Calculated properties

diamond-cubic Ge, neutral vacancy, 32-atom supercell, elemental reference states; LDA; formation energy E_f: 2.70 eV [observed: Ge (Fd-3m): vacancy formation energy = 2.01 eV]
Nb3W2Mo [P3m1], (11-20) surface, 9.1 Å film; LDA; electronic density of states near the Fermi level (within about 0.2 eV): 0.886 states/eV per atom
hexagonal Cu3Sn [P6_3/mmc], (0001) surface, t_film = 10.8 Å; PBEsol+D3 (remark: doubtful: it includes the strain energy of another functional's geometry); E_surf: 1.76 J/m²
trigonal ordered Mg0.5Zn0.5O [P3m1], La atom occupying a Mg lattice site (site 2 of 2), 12.5% La substitution; GGA-PBE; lattice parameter along the a axis: 3.373 Å; unit cell dimension c: 10.52 Å; average bond length at the dopant site (4 nearest neighbors): 2.253 Å; per-atom volume change ΔV/V_0: 5.612 %
epsilon-InSe [P-6m2], 2D sheet, layer number N = 1; rSCAN; calculated E_gap: 2.01 eV [observed: InSe (P-6m2): optical gap = 1.9 eV (film, 2 layers, 300 K, photoluminescence)]
orthorhombic ordered W0.5Mo0.5GeSi [Amm2]; MACE-MPA-0 (machine-learned potential); ΔH_f: -0.22 eV per atom
monoclinic HfCoNiSi2 [C2/m], (0 1 0) surface, t_film = 5.5 Å; r²SCAN+rVV10 (remark: doubtful: it includes the strain energy of another functional's geometry); E_surf: 2.82 J/m²
orthorhombic CdInAlO4 [Imma], Cu atom occupying a Cd lattice site, substitution level 1/4; vdW-DF2; cell spin magnetic moment: 1 μB; maximum local spin moment: 0.554 μB